Calculated properties

In the lab, AgAlS2 (P3m1) shows a volume of 18.14 Å³/atom (diffraction). With r2SCAN+rVV10, we obtain for silver aluminum sulfide (AgAlS₂) [R3̄m] a volume per atom of 19.4 Å³/atom.
In experiments on Dy2O2Te (I4/mmm), the volume is 19.09 Å³/atom (diffraction). Calculations on dysprosium oxytelluride (Dy₂O₂Te) [I4/mmm] with r2SCAN yield a volume per atom of 19.0 Å³/atom.
With r2SCAN, we obtain for PdHgCd2 [Fm-3m] a volume per atom of 18.9 Å³/atom.
Calculations on intermetallic PdBe₅ [F4̄3m] with r2SCAN yield a volume per atom of 8.9 Å³/atom.
Calculations on Li2ZnS2 [P-4m2] with r2SCAN+rVV10 yield a volume per atom of 16.7 Å³/atom.
With r2SCAN+rVV10, we obtain for zinc indium bromide (ZnIn₂Br₄) [P2₁] a volume per atom of 31.5 Å³/atom.
With r2SCAN, we obtain for zirconium mercury nitride (Zr₂HgN) [P6₃/mmc] a volume per atom of 17.3 Å³/atom.
Calculations on intermetallic TlBi [Pm3̄m] with r2SCAN+rVV10 yield a volume per atom of 30.0 Å³/atom.